GGA-PBE gives Ta<sub>2</sub>NbCo<sub>9</sub> (space group No. 164) a unit-cell edge length a of 5.136 Å, a lattice parameter c of 6.292 Å, a crystal density of 11.38 g/cm³, a mean nearest-neighbour (NN) spacing of 2.567 Å, a shortest Ta–X distance (X in the first shell) of 2.567 Å and a longest Ta–X distance (X = first-shell neighbor) of 2.571 Å.
GGA-PBEsol predicts that YSc<sub>2</sub>N<sub>3</sub> (space group No. 164) has a unit-cell edge length a of 3.256 Å, a lattice parameter c of 7.974 Å, a crystal density of 5.008 g/cm³, a mean nearest-neighbour (NN) spacing of 2.287 Å, a shortest Y–X distance (X in the first shell) of 2.366 Å and a longest Y–X distance (X = first-shell neighbor) of 2.366 Å.
GGA-PBEsol predicts that ScInN<sub>2</sub> (space group No. 25) has a unit-cell edge length a of 3.238 Å, a length of lattice vector b of 4.586 Å, a lattice parameter c of 9.624 Å, a crystal density of 6.547 g/cm³, a mean nearest-neighbour (NN) spacing of 2.251 Å and a shortest N–X distance (X in the first shell) of 2.200 Å.
DFT-LDA predicts that Ga3AlN4 (space group P3m1) (-0.5% biaxial strain in the (0001) plane) has a unit-cell edge length a of 3.124 Å, a lattice parameter c of 10.23 Å, a crystal density of 5.610 g/cm³, a mean nearest-neighbour (NN) spacing of 1.906 Å, a shortest Ga–X distance (X in the first shell) of 1.916 Å and a longest Ga–X distance (X = first-shell neighbor) of 1.941 Å.
GGA-PBE gives TaNbN<sub>2</sub> (space group No. 174) a unit-cell edge length a of 5.235 Å, a lattice parameter c of 5.838 Å, a crystal density of 10.85 g/cm³, a mean nearest-neighbour (NN) spacing of 2.088 Å, a shortest Ta–X distance (X in the first shell) of 2.042 Å and a longest Ta–X distance (X = first-shell neighbor) of 2.169 Å.
GGA-PBE predicts that C<sub>3</sub>Sn<sub>3</sub>N<sub>8</sub> (space group No. 174) (under an applied pressure of 10 GPa) has a unit-cell edge length a of 7.474 Å, a lattice parameter c of 2.902 Å, a crystal density of 5.964 g/cm³, a mean nearest-neighbour (NN) spacing of 1.630 Å and a mean bond length between the C site and its 4 nearest neighbours of 1.560 Å.
GGA-PBEsol predicts that Ge<sub>2</sub>NPO (space group No. 9) (+3.6% (001) biaxial strain) has a unit-cell edge length a of 9.836 Å, a length of lattice vector b of 6.421 Å, a lattice parameter c of 5.567 Å, a crystal density of 3.923 g/cm³, a mean nearest-neighbour (NN) spacing of 1.912 Å and a shortest P–X distance (X in the first shell) of 2.295 Å.
GGA-PBEsol gives CsCl-type ZrRu (under an applied pressure of 8 GPa) a unit-cell edge length a of 3.192 Å, a crystal density of 9.813 g/cm³, a mean nearest-neighbour (NN) spacing of 2.765 Å, a shortest Ru–X distance (X in the first shell) of 2.765 Å, a longest Ru–X distance (X = first-shell neighbor) of 2.765 Å and a relative change in volume ΔV/V<sub>0</sub> of -3.645 %. Measurements on ZrRu (CsCl type, Pm-3m) at ambient pressure find a = 3.25 Å.
GGA-PBEsol predicts that SbTe<sub>3</sub> (space group No. 160) (under an applied pressure of 4 GPa) has a unit-cell edge length a of 3.925 Å, a lattice parameter c of 24.96 Å, a crystal density of 7.549 g/cm³, a mean nearest-neighbour (NN) spacing of 3.034 Å, a shortest Sb–X distance (X in the first shell) of 2.987 Å and a longest Sb–X distance (X = first-shell neighbor) of 3.035 Å.
GGA-PBEsol gives normal spinel NiAl<sub>2</sub>O<sub>4</sub> a unit-cell edge length a of 8.071 Å, a crystal density of 4.464 g/cm³, a mean nearest-neighbour (NN) spacing of 1.917 Å, a shortest O–X distance (X in the first shell) of 1.913 Å and a longest O–X distance (X = first-shell neighbor) of 1.939 Å. When NiAl2O4 (Fd-3m) is measured, a = 8.061 Å (H1_1 (spinel type), diffraction) and the density is 4.45 g/cm³ (293 K).
GGA-PBE gives HgSiN<sub>2</sub> (space group No. 156) (under an applied pressure of 5 GPa) a unit-cell edge length a of 3.091 Å, a lattice parameter c of 5.919 Å, a crystal density of 8.703 g/cm³, a mean nearest-neighbour (NN) spacing of 1.849 Å, a shortest N–X distance (X in the first shell) of 1.630 Å and a longest N–X distance (X = first-shell neighbor) of 1.899 Å.
PBE+U gives EuZnS<sub>2</sub> (space group No. 62) a unit-cell edge length a of 7.054 Å, a length of lattice vector b of 3.913 Å and a lattice parameter c of 13.24 Å.
GGA-PBE gives RuTe<sub>2</sub> (space group No. 205) a unit-cell edge length a of 6.461 Å, a crystal density of 8.775 g/cm³ and a mean nearest-neighbour (NN) spacing of 2.674 Å. As measured, it has a = 6.403 Å (pyrite) and a density of 9.066 g/cm³ (pyrite).
GGA-PBE gives Sm<sub>5</sub>Ni<sub>17</sub>Si<sub>8</sub> (space group No. 38) a unit-cell edge length a of 3.968 Å, a length of lattice vector b of 24.65 Å and a lattice parameter c of 8.848 Å.
GGA-PBE gives sudburyite (PdSb) (space group No. 194) a unit-cell edge length a of 4.137 Å, a lattice parameter c of 5.691 Å, a crystal density of 8.983 g/cm³, a mean nearest-neighbour (NN) spacing of 2.780 Å, a shortest Sb–X distance (X in the first shell) of 2.780 Å and a longest Sb–X distance (X = first-shell neighbor) of 2.780 Å. Experiment gives it a = 4.077, c = 5.593 Å (powder XRD) and a density of 9.41 g/cm³ (sudburyite, calculated from X-ray cell).
GGA-PBE gives zinc-blende ZnSe (+1% (111) biaxial strain) a unit-cell edge length a of 5.764 Å, a crystal density of 5.009 g/cm³, a mean nearest-neighbour (NN) spacing of 2.486 Å, a shortest Se–X distance (X in the first shell) of 2.486 Å, a longest Se–X distance (X = first-shell neighbor) of 2.499 Å and a perpendicular strain ε<sub>⊥</sub> along the (111) normal of -0.604 %. Experiment gives unstrained ZnSe (cubic, F-43m) a = 5.667 Å and a density of 5.26 g/cm³.
GGA-PBE gives GeZrO<sub>4</sub> (space group No. 115) a unit-cell edge length a of 3.468 Å, a lattice parameter c of 5.502 Å, a crystal density of 5.719 g/cm³, a mean nearest-neighbour (NN) spacing of 1.963 Å and a minimum distance from Zr to any other atom of 1.992 Å.
GGA-PBEsol gives ZnMn<sub>2</sub>S<sub>4</sub> (space group No. 227) a unit-cell edge length a of 9.634 Å, a crystal density of 4.509 g/cm³ and a mean nearest-neighbour (NN) spacing of 2.287 Å.
r2SCAN meta-GGA gives Pb<sub>2</sub>HfSnO<sub>6</sub> (space group No. 123) (under an applied pressure of 15 GPa) a unit-cell edge length a of 4.012 Å, a lattice parameter c of 7.972 Å, a crystal density of 10.45 g/cm³, a mean nearest-neighbour (NN) spacing of 2.160 Å, a shortest Hf–X distance (X in the first shell) of 2.006 Å and a longest Hf–X distance (X = first-shell neighbor) of 2.007 Å.
r2SCAN meta-GGA predicts that Pt2Pd2GeSi (space group Cm) (-1.2% uniaxial strain along [010]) has a unit-cell edge length a of 7.301 Å, a length of lattice vector b of 3.908 Å, a lattice parameter c of 13.49 Å, a crystal density of 12.23 g/cm³, a mean nearest-neighbour (NN) spacing of 2.457 Å and a shortest Pd–X distance (X in the first shell) of 2.431 Å.
GGA-PBEsol predicts that Y2MnCoO6 (space group P-6m2) (+1% biaxial strain in the (11-20) plane) (remark: not the ground state) has a unit-cell edge length a of 3.524 Å, a lattice parameter c of 11.39 Å, a crystal density of 5.312 g/cm³, a mean nearest-neighbour (NN) spacing of 1.962 Å, a shortest O–X distance (X in the first shell) of 1.847 Å and a longest O–X distance (X = first-shell neighbor) of 2.028 Å.
r2SCAN meta-GGA gives Sn<sub>2</sub>GeSi<sub>7</sub> (space group No. 160) (+3% (0001) biaxial strain) a unit-cell edge length a of 4.141 Å, a lattice parameter c of 48.83 Å, a crystal density of 3.481 g/cm³, a mean nearest-neighbour (NN) spacing of 2.422 Å, a shortest Ge–X distance (X in the first shell) of 2.500 Å and a longest Ge–X distance (X = first-shell neighbor) of 2.654 Å.
GGA-PBEsol gives Ga<sub>5</sub>P<sub>4</sub>As (space group No. 160) a unit-cell edge length a of 3.877 Å, a lattice parameter c of 47.47 Å, a crystal density of 4.414 g/cm³, a mean nearest-neighbour (NN) spacing of 2.362 Å, a shortest Ga–X distance (X in the first shell) of 2.351 Å and a longest Ga–X distance (X = first-shell neighbor) of 2.443 Å.
r2SCAN meta-GGA gives Ba<sub>2</sub>NbSnO<sub>6</sub> (space group No. 87) a unit-cell edge length a of 5.926 Å, a lattice parameter c of 8.464 Å, a crystal density of 6.505 g/cm³ and a mean nearest-neighbour (NN) spacing of 2.183 Å.